Q: What does DFT (PBEsol) give for an ordered In₀.₈Al₀.₂P₀.₈Sb₀.₂(0 1 0) slab [Cm] (6.3 Å thick film)?
A: The ionization potential is 5.11 eV.

Q: What does PBE+D3(BJ) give for a Mg₃SSe₂(1 0 0) slab [I4̄m2] (4.1 Å thick film)?
A: The ionization potential is 6.18 eV.

Q: What does DFT (PBE) give for ordered Hf₀.₅Zr₀.₅TiN₂O [P1]?
A: The calculated band gap is 1.71 eV.

Task: estimate the DFT (r2SCAN) result for marcasite-type NiSb₂.
Answer: lattice constant a 5.210 Å, lattice constant b 6.310 Å, lattice constant c 3.857 Å, density 7.916 g/cm³, mean distance to the nearest neighbour 2.539 Å and shortest distance between two atoms 2.539 Å
In the lab, it shows a = 5.182, b = 6.317, c = 3.84 Å (diffraction, on the paper's own axes) and a density of 8 g/cm³ (nisbite, calculated from X-ray cell).

Q: What does hybrid DFT (HSE06) give for a zinc-blende Si₀.₅Ge₀.₅(1 1 0) slab (slab thickness 9.9 Å, H-passivated)?
A: The ionization potential is 4.96 eV.

Task: estimate the LAK result for a PbSnSeTe(1 0 0) slab [P4/nmm] (6.6 Å thick film).
Answer: calculated smallest direct gap 0.530 eV

Task: estimate the MACE-MPA-0 (machine-learned potential) result for a neutral vacancy on the Hf sublattice in RuHf [Cmmm] (32-atom supercell at -2% equibiaxial strain parallel to (110), Ru-rich growth conditions).
Answer: formation energy 1.79 eV

Q: What does DFT (PBEsol) give for Al₂B₂SbP₃ [Fmm2]?
A: The energy of mixing from AlBSb2 and AlBP2 in the P-4m2 structure is 43.56 meV/atom.

Task: estimate the DFT (LDA) result for a neutral vacancy on the Si sublattice (6-fold site) in Ge₂SiN₄ [R3m] (28-site supercell) (remark: doubtful: the moment doesn't fit the electron count, so bands are partly filled on this k-mesh).
Answer: net spin moment of the cell 2.947 μB and largest spin moment on one atom 0.425 μB

Task: estimate the PBEsol+D3(BJ) result for ordered Mg₀.₅Zn₀.₃₇₅Hg₀.₁₂₅Se₀.₂₅Te₀.₇₅ [Cm].
Answer: mean electron effective mass 0.11 electron masses

Q: What does PET-OMAD-S (machine-learned potential) give for a MoN(101̄0) slab [P6₃/mmc] (12.3 Å thick film)?
A: The surface energy is 1.85 J/m².

Q: What does DFT (PBEsol) give for Cs₂SiF₆ [Fm3̄m]?
A: The calculated smallest direct gap is 7.201 eV.

Q: What does DFT (LDA) give for an anti-CdCl2-type Cs₂O(112̄0) slab [R3̄m] (8.2 Å thick film) (remark: doubtful: it includes the strain energy of another functional's geometry)?
A: The surface energy is 0.25 J/m².

Q: What does HSEsol give for B1 HoN (remark: not the ground state)?
A: The largest spin moment on one atom is 3.974 μB.
Experimentally, HoN (Fm-3m) has an ordered moment of 8.9 μB (rock salt, for Ho).

Task: estimate the revPBE result for W [Im-3m].
Answer: density of states within about 0.4 eV of the Fermi level 0.452 states/eV per atom

Task: estimate the PBE+D3(BJ) result for a sheet of HfSn3S8 [C2/m] (1 layer).
Answer: ionization potential 6.59 eV